First-principles data

Within PET-OMat-S (machine-learned potential), V$_3$CrRu$_4$ intermetallic (space group Im-3m) is found to have a lowest zone-centre optic mode frequency (negative when imaginary) of -66.89 cm-1.
Within r2SCAN, LaCuPb (space group P63mc) is found to have a lowest zone-centre optic mode frequency (negative when imaginary) of 68.61 cm-1.
CaMg$_3$Se$_4$ (calcium magnesium selenide) (space group Cm) (ε_[010] = -1.2%, uniaxial) was studied in PBEsol, where its lowest zone-centre optic mode frequency (negative when imaginary) equals 35.94 cm-1, its mean high-frequency relative permittivity equals 4.637 and its direction-averaged n(0) equals 2.153.
Cu$_3$O (copper oxide) (space group P-31m) (under an applied pressure of 3 GPa) was studied in HISS, where its lowest zone-centre optic mode frequency (negative when imaginary) equals 109.7 cm-1.
Within MACE-MPA-0 (machine-learned potential), RhIn$_2$ intermetallic (space group Cmc2$_1$) is found to have a lowest zone-centre optic mode frequency (negative when imaginary) of 34.54 cm-1.
Within HSE06, NaAg$_2$TlCl$_6$ (sodium silver thallium chloride) (space group R3) is found to have a lowest zone-centre optic mode frequency (negative when imaginary) of 31.08 cm-1.
In$_3$GaAsSb$_3$ (space group R3m) (cell parameters taken from In$_3$GaPSb$_3$) was studied in PET-MAD-S 1.6 (machine-learned potential), where its lowest zone-centre optic mode frequency (negative when imaginary) equals 30.09 cm-1.
Within optB88-vdW, GeSi$_3$ (space group P2/m) (-1.5% biaxial strain parallel to (010)) is found to have a lowest zone-centre optic mode frequency (negative when imaginary) of 76.20 cm-1.
Within PBEsol, SrCaCd$_2$ intermetallic (space group Fm-3m) is found to have a lowest zone-centre optic mode frequency (negative when imaginary) of 60.01 cm-1, a λ of 0.367 and an electron MFP at room temperature of 7.379 nm.
Within LDA, LiSrAs (lithium strontium arsenide) (space group P4/nmm) is found to have a lowest zone-centre optic mode frequency (negative when imaginary) of 93.46 cm-1.
Within PBEsol, Y2HfGa5 (space group I4mm) is found to have a lowest zone-centre optic mode frequency (negative when imaginary) of 63.72 cm-1, a phonon contribution to the basal-plane electrical resistivity at room temperature of 42.86 uOhm cm, a phonon resistivity ρ$_{ph}$ parallel to c at room temperature of 58.30 uOhm cm, a λ of 0.444 and an electron MFP at room temperature of 4.481 nm.
Within PBEsol, Zr$_3$AgZn$_2$ intermetallic (space group P4/mmm) (-0.8% biaxial strain parallel to (001)) is found to have a lowest zone-centre optic mode frequency (negative when imaginary) of 75.48 cm-1.
Within HSE06, VCo$_2$Zn intermetallic (space group P4/mmm) is found to have a lowest zone-centre optic mode frequency (negative when imaginary) of 172.9 cm-1.
Ti$_3$C (titanium carbide) (space group R-3c) (cell parameters taken from Ti$_3$O) was studied in PBEsol, where its lowest zone-centre optic mode frequency (negative when imaginary) equals 67.10 cm-1.
PbMgSnS$_3$ (lead magnesium tin sulfide) (space group Imm2) was studied in r2SCAN, where its lowest zone-centre optic mode frequency (negative when imaginary) equals -94.75 cm-1.
NaAlZrO$_4$ (sodium aluminum zirconium oxide) (space group I-4) was studied in PBEsol, where its lowest zone-centre optic mode frequency (negative when imaginary) equals 128.3 cm-1.
Within r²SCAN+D3(BJ), AsS2 (space group C2/m) is found to have a lowest zone-centre optic mode frequency (negative when imaginary) of -121.9 cm-1.
NaBiTi$_2$O$_6$ (NBT) (space group Imm2) was studied in r²SCAN+D3(BJ)-ATM, where its lowest zone-centre optic mode frequency (negative when imaginary) equals -69.09 cm-1, its mean high-frequency relative permittivity equals 6.434 and its direction-averaged n(0) equals 2.537. Measurements on Na0.5Bi0.5TiO3 (alloy, R3c) find a refractive index of 2.346 (film, at 2066 nm, ellipsometry).
CaLaAg2 (space group Fm-3m) was studied in PET-OMAD-S (machine-learned potential), where its lowest zone-centre optic mode frequency (negative when imaginary) equals 64.99 cm-1.
Within PBEsol, FeZn$_5$ intermetallic (space group R32) (remark: not the ground state) is found to have a lowest zone-centre optic mode frequency (negative when imaginary) of 110.4 cm-1.
Li$_6$S$_2$Se (space group I4/mmm) was studied in PET-OMat-S (machine-learned potential), where its lowest zone-centre optic mode frequency (negative when imaginary) equals 115.3 cm-1, its isotropic average of the lattice thermal conductivity tensor at room temperature equals 6.208 W/(m K), its lattice thermal conductivity κ$_⊥$ (normal to c) at room temperature equals 7.078 W/(m K), its c-axis component of the lattice thermal conductivity tensor at room temperature equals 4.469 W/(m K) and its isotopically pure lattice thermal conductivity κ$_{pure}$ at room temperature, averaged over x, y and z equals 6.482 W/(m K).
InGa$_2$AsSb$_2$ (space group P3m1) (-1.5% biaxial strain parallel to (10-10)) was studied in HSE06, where its lowest zone-centre optic mode frequency (negative when imaginary) equals 36.08 cm-1.
Within r2SCAN, MgBiO$_3$ (magnesium bismuth oxide) (space group R-3) is found to have a lowest zone-centre optic mode frequency (negative when imaginary) of 96.51 cm-1, a mean high-frequency relative permittivity of 6.026 and a direction-averaged n(0) of 2.455.
Within r2SCAN, In$_2$BiSbS$_6$ (space group Pmn2$_1$) is found to have a lowest zone-centre optic mode frequency (negative when imaginary) of 23.02 cm-1.